DFT results

## WC-type niobium(III) nitride (P-6m2, no. 187), uniaxial strain ∥ [11-20]: -3%
PBEsol results
calculated electronic band gap: 0.00 eV
observed: unstrained NbN (Fm-3m): band gap 0 eV (a metal, no gap)

## PtAg5 (P-62m)
HSE06 results
calculated electronic band gap: 0.00 eV

## CaAl3 (Fm-3m, no. 225)
HSE06 results
calculated electronic band gap: 0.00 eV

## Ti3SeS5 (R3, no. 146), lattice fixed to that of Zr3SeS5
GW (G₀W₀@r²SCAN) results
calculated electronic band gap: 1.23 eV

## KSnP (P3m1, no. 156)
HSE06 results
calculated electronic band gap: 1.47 eV

## K2MgTe2 (Ibam, no. 72)
r2SCAN results
calculated electronic band gap: 2.94 eV

## ZrTaSn (P4/nmm, no. 129)
HSE06 results
calculated electronic band gap: 0.00 eV

## Mg2Sc2Au3Zn (P-4m2, no. 115)
HSE06 results
calculated electronic band gap: 0.00 eV